According to r2SCANh, orthorhombic strontium niobium oxide (SrNb2O6) (space group Pnma) has a calculated least direct gap of 4.29 eV, a calculated band gap with spin-orbit coupling of 4.28 eV, a density of 5.20 g/cm³ and an energy above competing phases of -31 meV/atom. When SrNb2O6 (P21/c) is measured, the band gap is 4.18 eV (powder, UV-vis diffuse reflectance absorption edge). When SrNb2O6 (monoclinic, P21/c) is measured, the density is 5.11 g/cm³ (298 K).
At the r2SCAN level, MnH6C2P2O6 (space group P-1) shows a density of 2.48 g/cm³, an energy above competing phases of 37 meV/atom and a cohesive energy of 4.61 eV/atom.
According to r2SCAN, orthorhombic holmium nickel germanide (HoNiGe3) (space group Cmmm) has a coherence length without defects in r2SCAN of 1169 nm, a London penetration depth without defects in r2SCAN of 56 nm, a product of λ and the phonons' mean square energy in r2SCAN of 102 meV² and a logarithmic mean energy of the phonons that couple in r2SCAN of 12.2 meV.
At the r2SCAN+rVV10 level, tetragonal copper cadmium indium sulfide (CuCd2InS4) (space group I-42m) shows a least Grüneisen parameter of a zone-centre line above 50 cm⁻¹ of -2.05, a highest zone-centre line's Grüneisen parameter of 1.25, a highest Raman-active line's slope with pressure of 5.60 cm⁻¹ per GPa, a highest zone-centre line's slope with pressure of 5.60 cm⁻¹ per GPa, a highest vibration at Γ, without the longitudinal shift of 311 cm⁻¹ and a bulk modulus under hydrostatic pressure of 69 GPa.
According to r2SCAN+rVV10, monoclinic Te2O5 (space group P2_1) has a lattice thermal conductivity along a at 300 K by the Boltzmann equation in r2SCAN of 7.93 W/(m K), a lattice thermal conductivity along b at 300 K by the Boltzmann equation in r2SCAN of 9.81 W/(m K), a lattice thermal conductivity along c at 300 K by the Boltzmann equation in r2SCAN of 3.84 W/(m K), a free path beyond which half of the heat is carried at 300 K by the Boltzmann equation in r2SCAN of 50.3 nm, a mean lattice thermal conductivity with one isotope of each element at 300 K by the Boltzmann equation in r2SCAN of 7.05 W/(m K) and a share of the heat-carrying phonons' scattering that is by four-phonon collisions at 300 K by the Boltzmann equation in r2SCAN of 7.8 %.
According to HSE06, monoclinic magnesium vanadium oxide (Mg5VO6) (space group C2/m) has a calculated least direct gap of 3.43 eV.
At the r2SCAN level, the (20-3) monoclinic Ti5Sr4Si4O22 surface (space group C2/m) (remark: may be polar) shows a surface energy of 1.19 J/m².
At the r2SCAN+D4 level, Ge2Po (space group Cmcm) shows a volume of 28.9 Å³ per atom.